Simulation summary

formula; symmetry; system; expt.; theory; theoretical minimum vertical band gap [eV]
ordered LiTa0.5Nb0.5O3; C2, No. 5; (001) plane strained biaxially by -1.5%; -; HSE06@PBE; 5.794
4H-SiC; P63mc; +1% biaxial strain in the (11-20) plane; unstrained SiC (3C, F-43m): smallest direct gap 6.0 eV (298 K); PBE0@PBE; 4.983
PtHfSi; F-43m, No. 216; -; -; GW (G0W0@PBE); 2.673
zinc-blende ZnS; -; uniaxial strain ε = +1.6% along [001]; unstrained ZnS (zinc-blende, F-43m): band gap 3.67 eV (298 K, direct, optical absorption); PBE0@PBE; 3.852
SnZrS2Se2; C2, No. 5; +3% axial strain along [010] at fixed cross-section; -; PBE0@PBE; 2.700
ordered In0.2Ga0.6Al0.2Sb; Imm2, No. 44; (001) plane strained biaxially by -2.4%; -; r2SCAN; 0.295
SiGe; I-4m2; -2.4% biaxial strain in the (001) plane; -; HSE06@PBE; 1.237
α-MgLiP; -; -; -; HSE06@PBE; 3.350
ordered BaZr0.5Ti0.5O3; Fm-3m, No. 225; -; -; HSE06; 3.804
ordered InP0.2As0.8; Cm, No. 8; (001) plane strained biaxially by -4.5%; -; LAK; 0.766
anatase titanium dioxide; I4_1/amd, No. 141; +2% axial strain along [001] at fixed cross-section; unstrained TiO2 (anatase, I41/amd): smallest direct gap 3.98 eV (experiment quoted from earlier work); revPBE; 2.367
Pb2RbPBr2; P-6m2, No. 187; -; -; HSE06@PBE; 0.581